First-principles data

Within rVV10, C6H8N2O2S (P2_1/c) is found to have a lattice parameter a of 7.720 Å, a lattice parameter b of 12.82 Å, a cell parameter along the c axis of 7.541 Å, a crystal density of 1.581 g cm⁻³, an average nearest-neighbor distance ⟨d_NN⟩ of 1.160 Å and a conventional unit-cell parameter β of 104.2 degrees. Experiment gives C6H8N2O2S (P21/c) a = 7.95, b = 12.95, c = 7.79 Å (298 K, XRD, on the paper's own axes). CCrN2Ti2 (Fmm2) (external pressure of 8 GPa) was studied in DFT (r2SCAN), where its lattice parameter a equals 4.197 Å, its lattice parameter b equals 4.198 Å, its cell parameter along the c axis equals 12.54 Å, its crystal density equals 5.645 g cm⁻³ and its average nearest-neighbor distance ⟨d_NN⟩ equals 2.062 Å. Within DFT (PBEsol), La2OsRhSi4 (Amm2) is found to have a lattice parameter a of 4.112 Å, a lattice parameter b of 4.232 Å, a cell parameter along the c axis of 17.16 Å, a crystal density of 7.601 g cm⁻³ and an average nearest-neighbor distance ⟨d_NN⟩ of 2.577 Å. Within DFT (PBEsol), Pt7Ni (Fm-3m) (no spin) is found to have a lattice parameter a of 7.748 Å, a crystal density of 20.34 g cm⁻³ and an average nearest-neighbor distance ⟨d_NN⟩ of 2.739 Å.